DFT results

AlN in the NaCl (B1) structure containing 8.33% indium and 8.33% lanthanum on the metal sites, zero external stress, random alloy modelled by one Al$_{40}$In$_4$La$_4$N$_{48}$ SQS; LDA (remark: not checked against measurements); lattice constant a: 4.227 Å
Ruddlesden-Popper phase Ba$_5$Zr$_4$O$_{13}$, stress-free, space group Ccce, the ideal Ruddlesden-Popper cell's axes a ≤ b; r2SCAN+rVV10 (remark: its symmetry isn't settled); a: 4.193 Å; b-axis lattice constant: 4.193 Å; unit-cell edge length c: 38.561 Å; V per formula unit: 339.04 Å³
perovskite CaTiO3 with 2 In for Ti and 1 O vacancy in 8 formula units, lowest arrangement found, stress-free, space group P1, pseudocubic axes a ≤ b ≤ c; r2SCAN+rVV10 (remark: not checked against measurements); a: 3.841 Å; b-axis lattice constant: 3.872 Å; unit-cell edge length c: 3.888 Å; V per formula unit: 57.80 Å³; average cation–anion–cation bond angle between linked octahedra: 150.4 deg; maximum absolute deviation of the lattice angles α, β, γ from 90°: 1.3 deg
AlN, layered hexagonal, buckling suppressed by constraint, cation-site dopants Be (25%) and Si (25%), zero external stress, random alloy modelled by one Al$_{24}$Be$_{12}$Si$_{12}$N$_{48}$ SQS; r2SCAN (remark: not checked against measurements); lattice constant a: 3.146 Å; cell parameter c: 4.220 Å
wurtzite-type ZnS with magnesium substituted on 50% of the cation sites, zero external stress, random alloy modelled by one Zn$_{24}$Mg$_{24}$S$_{48}$ SQS; LDA (remark: not checked against measurements); lattice constant a: 3.857 Å; cell parameter c: 6.267 Å
Al$_{0.67}$Sc$_{0.33}$N, layered hexagonal, buckling suppressed by constraint, cation-site dopants Mg (4.17%) and Ti (4.17%), zero external stress, random alloy modelled by one Al$_{28}$Sc$_{16}$Ti$_2$Mg$_2$N$_{48}$ SQS; PBEsol (remark: not checked against measurements); lattice constant a: 3.453 Å; cell parameter c: 4.276 Å
Nb$_3$B$_4$ [Immm]; r2SCAN; a: 3.1442 Å; b lattice parameter: 3.3039 Å; cell parameter along the c axis: 14.0933 Å; vs lab value: a = 3.137, b = 3.305, c = 14.82 Å (diffraction, on the paper's own axes)
rock salt Al0.75Sc0.25N with P on 4.17% of the anion sites, zero external stress, random alloy modelled by one Al$_{36}$Sc$_{12}$P$_2$N$_{46}$ SQS; r2SCAN+rVV10 (remark: not checked against measurements); lattice constant a: 4.220 Å
ZB Al$_{0.75}$Sc$_{0.25}$N containing 4.17% magnesium and 4.17% zirconium (cation basis), zero external stress, random alloy modelled by one Al$_{32}$Sc$_{12}$Zr$_2$Mg$_2$N$_{48}$ SQS; PBEsol (remark: not checked against measurements); lattice constant a: 4.532 Å
GaN, layered hexagonal, buckling suppressed by constraint, cation-site dopants Ca (16.7%) and Zr (16.7%), film constrained in plane to the (0001) net of the wurtzite phase, equibiaxial strain +2%, alloy modeled by one Ga$_{32}$Ca$_8$Zr$_8$N$_{48}$ SQS; r2SCAN (remark: not checked against measurements); lattice constant a: 3.430 Å; cell parameter c: 4.880 Å
Al$_{0.67}$Sc$_{0.33}$N, layered hexagonal, buckling suppressed by constraint, cation-site dopants Mg (4.17%) and Si (4.17%), zero external stress, random alloy modelled by one Al$_{28}$Sc$_{16}$Si$_2$Mg$_2$N$_{48}$ SQS; PBEsol (remark: not checked against measurements); lattice constant a: 3.444 Å; cell parameter c: 4.256 Å
MgAl2O4 [Fd-3m], spinel structure; RPBE; a: 8.226 Å; vs lab value: a = 8.08 Å
CdS [P63mc], wurtzite structure; RPBE; a: 4.254 Å; cell parameter along the c axis: 6.921 Å
wurtzite-type ZnS with cadmium substituted on 33.3% of the cation sites, zero external stress, random alloy modelled by one Zn$_{32}$Cd$_{16}$S$_{48}$ SQS; HSE06 (remark: not checked against measurements); lattice constant a: 3.943 Å; cell parameter c: 6.441 Å
ZrO$_2$ (polar orthorhombic Pca2₁) doped with Ho on 18.8% of the cation sublattice and charge-balanced by vacancies on 4.69% of O sites, zero external stress, random alloy modelled by one Zr$_{26}$Ho$_6$O$_{61}$ SQS; r2SCAN (remark: not checked against measurements; the polar phase is strongly distorted; a more distorted form of the stress-free polar phase is lower); lattice constant a: 5.259 Å; b lattice parameter: 5.139 Å; cell parameter c: 5.175 Å
zinc blende ZnO with Al on 12.5% of the cation sites and compensating vacancies on 6.25% of the cation sites, stress-free, one quasi-random Zn39Al6O48 cell; r2SCAN+rVV10; lattice constant a: 4.507 Å